Calculated properties

At the PET-OMat-S (machine-learned potential) level, MnP-type NiGe shows a cell volume per atom of 13.6 Å³/atom. When it is measured, the volume is 13.40 Å³/atom (diffraction).
At the GGA-PBEsol level, rock-salt ScN (-1.5% (001) biaxial strain) shows a wavenumber of the lowest-lying optical phonon at the Brillouin zone centre (negative if imaginary) of 270.7 cm^-1.
According to PET-OMat-S (machine-learned potential), α-quartz GeO2 (space group P3221, #154) (-2% (10-10) biaxial strain) has a strain energy of 2.984 meV/atom and a direction-averaged in-plane stress σip (positive for tension) of -1.673 GPa.
At the GGA-PBE level, KNaH2Se2 (space group Pm) shows a ρ_calc of 2.536 g/cm^3, an avg. NN distance rNN of 1.985 Å, a cell length a of 4.344 Å, a cell parameter along the b axis of 5.164 Å, a cell parameter along the c axis of 6.585 Å and a cell angle beta (conventional cell) of 100.2 °.
According to r²SCAN, Ni5Pt3Ge3Si5 (space group Pm, #6) (+1.5% (001) biaxial strain) has a D(E) averaged from about 0.4 eV below to about 0.4 eV above EF of 0.273 states/eV per atom.
At the GGA-PBEsol level, rock-salt InN (in the ZrN lattice) shows a bulk modulus B of 238 GPa. In experiments on unstrained InN (rocksalt, Fm-3m), the bulk modulus is 170 GPa.
According to GGA-PBEsol, VWTaP3 (space group Cm, #8) has a D(E) averaged from about 0.2 eV below to about 0.2 eV above EF of 0.420 states/eV per atom.
According to PBE+D3(BJ), BaSrF4 (space group P4/mmm) (+2% biaxial strain in the (100) plane) has a strain energy of 4.571 meV/atom and a direction-averaged in-plane stress σip (positive for tension) of 2.013 GPa.
At the GGA-PBE level, Cu2BaPBr (space group I4mm, #107) (+2% (001) biaxial strain) shows a strain perpendicular to the (001) plane of -0.722 %.
At the r²SCAN+rVV10 level, alpha-MgCl2 (space group R-3m, #166) shows a cell volume per atom of 22.1 Å³/atom. Experiment gives it a volume of 21.88 Å³/atom (diffraction).
According to GW (G0W0 from PBE), MgHfO3 (space group P4mm) has a calculated minimum direct energy gap of 3.638 eV.
According to GGA-PBE, ordered Si0.5Ge0.5 (space group C2/c, #15) (1 GPa) has a mh* (harmonic average over directions) of 0.143 m_0.
According to PBE+D3, Al3InSb2As2 (space group Pmm2) has a wavenumber of the lowest-lying optical phonon at the Brillouin zone centre (negative if imaginary) of 52.90 cm^-1.
At the PBE+rVV10L level, 2H-CoBaO3 (+1% (0001) biaxial strain) shows a D(E) averaged from about 0.2 eV below to about 0.2 eV above EF of 0.475 states/eV per atom, a near-EF spin polarization of -96.28 % and a maximum local spin moment of 0.774 μ_B. In experiments on unstrained CoBaO3 (hexagonal, chains of face-sharing CoO6 octahedra, P63/mmc), the ordered moment is 0.53 μB (for Co, neutron powder diffraction).
According to rev-vdW-DF2, ordered MoS1.25Se0.25Te0.5 (space group Cm, #8) has a cell volume per atom of 20.2 Å³/atom.
At the SevenNet-l3i5 (machine-learned potential) level, MnCdSeTe (space group Cm, #8) (-1.5% (001) biaxial strain) shows a cell volume per atom of 30.2 Å³/atom.